compound  space group  system  measured  theory  remark  volume [Å³/atom]
MgZnSnAl2  I4mm  -  -  DFT (PBEsol)  -  20
V5S4  I4/m  -  volume 14.47 Å³/atom (diffraction)  MACE-MPA-0 (machine-learned potential)  -  14
A-type Ce2O3  -  (11-20)-plane biaxial strain: -3%  unstrained Ce2O3 (P321): volume 15.80 Å³/atom (diffraction)  DFT (PBEsol)  -  14
Ni5CuAl4  P4/mmm  -  -  HSE06 hybrid DFT  -  12
Co2NiCu2  C2/m  -  -  DFT (PBEsol)  -  11
C10H6Cl2AuI4N2  P-1  (001)-plane biaxial strain: -1%  -  r2SCAN+D3(BJ)  -  18
Hg2ZnTe3  P-3m1  -  -  PET-OMAD-S (machine-learned potential)  -  26
Cd4Cu2S5O  C2/m  P = 7.5 GPa  -  DFT (PBEsol)  -  16
V3S5Se  P3m1  -  -  r2SCAN+D3(BJ)  -  18
LaNiO2  P4/mmm  +2.4% uniaxial strain parallel to [001]  -  optPBE-vdW  doubtful  14
Ti5Zn2Al  I4/mmm  -  -  BEEF-vdW  -  16
C5H5Br2N  Pca21  -  volume 13.58 Å³/atom (297 K, diffraction)  HSE06+D3(BJ)  -  13
HfNi2As2  I4/mmm  -  -  r2SCAN meta-GGA  -  15
Fe3GaC2  P63/mmc  -  -  PET-OMat-S (machine-learned potential)  -  10
LiMgFeO3  Imm2  -  -  PET-OMat-S (machine-learned potential)  -  9
ordered Sn3.5Si2.5Pb  R3m  -  -  r2SCAN meta-GGA  -  30
V3C  Pnma  -  -  DFT (PBEsol)  -  11
rutile MoO2  P42/mnm  +1.5% biaxial strain in the (110) plane  unstrained MoO2 (P42/mnm): volume 11.02 Å³/atom (diffraction)  PET-OMat-S (machine-learned potential)  -  12
HfFe4Al8  I4/mmm  P = 5 GPa  -  r2SCAN meta-GGA  doubtful  13
Rh4NiCu  P3m1  -  -  r2SCAN meta-GGA  -  13
PbMnWO6  P312  -  -  MACE-MPA-0 (machine-learned potential)  -  14
AuVF6  R-3  -  -  TM  -  13
Zr2WRu3Si3  Amm2  -  -  r2SCAN meta-GGA  -  15
Li5PS4Cl2  Amm2  -1.5% uniaxial strain parallel to [010]  -  PET-OMAD-S (machine-learned potential)  -  18